Computed values

PBEsol predicts that a neutral Sn antisite on the Te site (Sn_Te) in orthorhombic HfSnS2Te2 (Imma) (24-atom host supercell) has a density of states within about 0.4 eV of the Fermi level of 0.307 states/eV per atom.

r2SCAN+D3(BJ) gives triclinic V2Pt3Se5Te5 (P1) a lattice constant a of 3.802 Å, a lattice constant b of 6.923 Å and a lattice constant c of 13.76 Å.

r2SCAN+rVV10 gives the (010) surface of IrIn2BiO8 (Cmmm) (6.9 Å film) (remark: not the ground state) a largest spin moment on one atom of 0.904 μB.

PBEsol gives a (11-20) slab of rhombohedral Co3Ag3Cu (R3m) (4.0 Å thick film) (remark: doubtful) a spin polarisation near the Fermi level of -64.78 %.

PBEsol gives a (010) slab of monoclinic Mg6InGa5 (C2/m) (12.9 Å thick film) (remark: doubtful) a density of states within about 0.2 eV of the Fermi level of 0.396 states/eV per atom.

HSE06 predicts that Pt on the Pd site (Pt_Pd) in L12 TiPd3 (Pm-3m) (dopant: Pt, 8.33%) has a density of states within about 0.4 eV of the Fermi level of 0.514 states/eV per atom.

HSE06 predicts that tetragonal Mn5Fe2Ni3 (P4/mmm) (remark: doubtful: the cells may be in different spin or electronic states, so their differences needn't come from the stated change) has a density of states within about 0.2 eV of the Fermi level of 0.199 states/eV per atom and a spin polarisation near the Fermi level of 99.98 %.

HSE12s predicts that a (11-20) slab of hexagonal TaVB4 (P6/mmm) (7.6 Å thick film) (remark: doubtful: it includes the strain energy of another functional's geometry) has a surface energy of 2.91 J/m2.

MACE-MPA-0 (machine-learned potential) gives a (10-10) slab of hexagonal VAu3 (P63/mmc) (9.9 Å thick film) (remark: not the ground state) a surface energy of 0.78 J/m2.

PBEsol gives cubic Sr3InO (Pm-3m) a volume of 27.3 Å³/atom.

r2SCAN+D3(BJ)-ATM gives a (010) slab of monoclinic Ga2Ge2O7 (P21/c) (4.9 Å thick film) an electron affinity of 5.24 eV.

N12-SX gives the (110) surface of NiTaO4 (I41md) (7.0 Å film) a largest spin moment on one atom of 0.939 μB.

When bulk BaIrO3 (9R, C2/m) is measured, the optical gap is 0.15 eV (single crystal, approximate, gap opening below the 180 K magnetic transition). HSEsol predicts that a (10-10) slab of hexagonal BaIrO3 (barium iridate) (P63mc) (19.8 Å thick film) has a calculated band gap of 0.00 eV.

HSE06 predicts that a neutral Hf monovacancy (V_Hf) (site 2 of 3) in rhombohedral Sc3Hf5N8 (R-3m) (32-site supercell, all Δμ = 0 relative to the elemental phases) (remark: doubtful: it includes the strain energy of another functional's geometry) has a formation energy of 2.78 eV.

SevenNet-l3i5 (machine-learned potential) gives NaBaNb2O6 (P4/mmm) a volume of 13.6 Å³/atom.

When SmRh (Pm-3m) is measured, the volume is 20.82 Å³/atom (diffraction). OFR2 gives cubic SmRh (Pm-3m) a volume of 20.5 Å³/atom.

PBEsol predicts that tetragonal TiTa4W5 (P4/mmm) (remark: without LO-TO splitting) has a highest zone-center phonon of 278 cm-1.

MACE-MPA-0+D3(BJ) (machine-learned potential) predicts that P on the Se site (P_Se) in orthorhombic Cd3Se2Te (Imm2) (1-in-10 replacement) has a substitution energy of 1.23 eV.

PBEsol gives tetragonal ZrPdAg (I4mm) (remark: without LO-TO splitting) a highest zone-center phonon of 201 cm-1.

PET-MAD-S 1.6 (machine-learned potential) gives tetragonal Cs2Ga3 (I4/mmm) a volume of 31.6 Å³/atom.

PBEsol predicts that the (100) surface of WPt3 (Pmmn) (4.5 Å film) has a surface energy of 2.11 J/m2.

r²SCAN predicts that a (111) slab of cubic Ca2Rh6B (Fm-3m) (14.0 Å thick film) has a surface energy of 1.61 J/m2.

PBEsol predicts that a (010) slab of orthorhombic Sc2SbBi (Pbcm) (7.2 Å thick film) has a density of states within about 0.2 eV of the Fermi level of 0.200 states/eV per atom.

MS2 gives Cr on the Mn site (Cr_Mn) in cubic TaMn4Rh (F-43m) (1-in-16 replacement) (remark: doubtful: the average over energy may be far from the value at the Fermi level itself, and can even change the other way) a density of states within about 0.4 eV of the Fermi level of 1.096 states/eV per atom.